{"formula": "K2CuNbS4 (potassium copper niobium sulfide)", "sg": "Fddd, #70", "xc": "DFT (PBEsol)", "formation energy per atom [eV per atom]": -1.06}
{"formula": "fayalite (Fe2SiO4)", "xc": "PBE0", "formation energy per atom [eV per atom]": -2.17, "experiment": "formation enthalpy -1478 kJ/mol (298.15 K, third-law analysis of measured equilibria and calorimetry)"}
{"formula": "CsCl-type YIr", "xc": "BEEF-vdW", "formation energy per atom [eV per atom]": -0.84, "experiment": "formation enthalpy -132 kJ/mol, or -0.683 eV/atom (powder, direct synthesis calorimetry at 1473 K)"}
{"formula": "zinc-blende BeSe", "sg": "F-43m, #216", "xc": "r2SCAN-L", "formation energy per atom [eV per atom]": -0.89}
{"formula": "GdMnO3", "sg": "Pnma", "xc": "DFT (r2SCAN)", "formation energy per atom [eV per atom]": -2.99}
{"formula": "chalcopyrite AgInSe2", "xc": "r2SCAN+D3", "formation energy per atom [eV per atom]": -0.51, "experiment": "formation enthalpy -241.8 kJ/mol"}
{"formula": "D019 YAl3", "sg": "P63/mmc, #194", "xc": "rev-vdW-DF2", "formation energy per atom [eV per atom]": -0.46, "experiment": "formation enthalpy -186 kJ/mol (give or take 0.019, at 298 K, by high-temperature Calvet calorimetry)"}
{"formula": "defect chalcopyrite HgGa2S4", "xc": "DFT (r2SCAN)", "formation energy per atom [eV per atom]": -0.67}
{"formula": "scheelite-type EuWO4", "xc": "HSE06+D3", "remark": "D3 may have made this false", "formation energy per atom [eV per atom]": -2.66}
{"formula": "Ca3Cr2Si3O12", "sg": "Ia-3d", "xc": "r2SCAN+U", "formation energy per atom [eV per atom]": -3.15, "experiment": "formation enthalpy -6034.6 kJ/mol, or -3.1272 eV/atom (uvarovite, 298 K)"}
{"formula": "L21 Ni2NbAl", "xc": "RPBE", "formation energy per atom [eV per atom]": -0.43}
{"formula": "Th3P4-type Nd3Te4", "xc": "revPBE+D3", "formation energy per atom [eV per atom]": -1.49}